Crystal	Space group	Case	Theory	Remark	Result	measured
NaAlO2	P63/mmc	-	DD-RSH-CAM	-	calculated min. direct gap 4.797 eV	-
AuInSb	I4mm, No. 107	-	r2SCAN	-	formation enthalpy 0.10 eV/atom	-
Sc2S3	Fddd	+1.6% uniaxial strain along [001]	r2SCAN	-	harmonic mean of the directional hole effective masses 0.527 mₑ; E<sub>strained</sub> − E<sub>unstrained</sub> 1.885 meV atom⁻¹; longitudinal stress in uniaxial tension (+) or compression (−) 1.748 GPa	-
CoPdS<sub>2</sub>	P-6m2, No. 187	-	PBEsol+DMFT	-	largest local d moment surviving at long times in the paramagnet 0.331 μB; largest instantaneous d-shell moment m<sub>inst</sub> 1.499 μB; mass enhancement m*/m 1.380	-
Ta<sub>2</sub>FeIr<sub>3</sub>	Cmmm, No. 65	-	r2SCAN	-	bulk modulus 312 GPa	-
VNi4Si5	P3m1	on the lattice of VPt4Si5	r2SCAN	-	nearest-neighbor distance averaged over all atoms 2.398 Å; average distance from the Ni site to its 8 nearest neighbors 2.564 Å	-
Ni2GeO4	Fd-3m	at 7.5 GPa	PBEsol	-	strong-absorption onset (α = 10 μm⁻¹) 1.207 eV; power reflection coefficient at 589 nm 19.31 %; refractive index n (λ = 589 nm) 2.294; k (589 nm) 0.721; k (193 nm) 1.276	-
C<sub>6</sub>H<sub>6</sub>S<sub>6</sub>	P2<sub>1</sub>/c, No. 14	-	HSE06+D3	-	volume per atom 14.0 Å^3/atom	volume = 13.81 Å³/atom (293 K, diffraction)
CuSnBi	R-3m, No. 166	-	HSE06+D3(BJ)	-	volume per atom 23.0 Å^3/atom	-
delafossite LaCuO<sub>2</sub>	-	+3% (11-20) biaxial strain	PBEsol	-	E<sub>strained</sub> − E<sub>unstrained</sub> 18.76 meV atom⁻¹; ⟨σ<sub>∥</sub>⟩ (tension positive) 5.543 GPa	-
Zn<sub>4</sub>Sb<sub>2</sub>S	I4/mmm, No. 139	-	HSE06	-	calculated band gap 0.00 eV	-
Co<sub>5</sub>PtCu	I4mm, No. 107	-	EAM (force field)	-	volume per atom 11.7 Å^3/atom	-
Ta<sub>2</sub>Sn<sub>3</sub>S<sub>3</sub>Se<sub>7</sub>	P3m1, No. 156	-	MS-B86bl	doubtful: it includes the strain energy of another functional's geometry	formation enthalpy -0.43 eV/atom	-
CdSn5Te6	C2/m	+2% biaxial strain in the (001) plane	SCAN	-	calculated band gap 0.00 eV	-
ScPt<sub>2</sub>Ga	P4/mmm, No. 123	-	MACE-MPA-0 (machine-learned potential)	-	volume per atom 16.4 Å^3/atom	-
MgSc<sub>2</sub>O<sub>4</sub>	Cmce, No. 64	-	PBEsol	-	formation enthalpy -3.20 eV/atom	-
Ni7Co	R-3m	on the lattice of Fe7Co	AM05	-	calculated band gap 0.00 eV	-
Mn2Fe3Al4	P-3m1	at 4 GPa	r2SCAN	-	calculated band gap 0.00 eV	-
hexagonal lithium peroxide	P6<sub>3</sub>/mmc, No. 194	ε_[1-100] = -0.75%, uniaxial	TASK	-	strong-absorption onset (α = 10 μm⁻¹) 5.801 eV; power reflection coefficient at 589 nm 5.371 %; refractive index n (λ = 589 nm) 1.603; k (589 nm) 0.000; refractive index n (λ = 193 nm) 1.840; k (193 nm) 0.593	-
gold(III) chloride (AuCl<sub>3</sub>)	P2<sub>1</sub>/c, No. 14	+3% biaxial strain parallel to (001), zero out-of-plane strain	HSE06@PBE	-	calculated min. direct gap 2.644 eV	-
HfZr<sub>2</sub>STe<sub>5</sub>	Cm, No. 8	-1% (001) biaxial strain	rev-vdW-DF2	-	electronic density of states near the Fermi level (within about 0.2 eV) 0.262 states/eV per atom; E<sub>strained</sub> − E<sub>unstrained</sub> 1.048 meV atom⁻¹; ⟨σ<sub>∥</sub>⟩ (tension positive) -0.546 GPa	-
CsPbH	P2<sub>1</sub>/m, No. 11	-	r2SCAN	-	bulk modulus 11 GPa	-
Ga<sub>4</sub>Al<sub>3</sub>N<sub>3</sub>As<sub>4</sub>	Imm2, No. 44	-	PET-OMat-S (machine-learned potential)	-	formation enthalpy -0.30 eV/atom	-
Zr<sub>3</sub>RuZn<sub>2</sub>	I4/mmm, No. 139	ordered, space group I4/mmm, 67% unlike pairs	PBEsol	-	formation enthalpy -0.35 eV/atom	-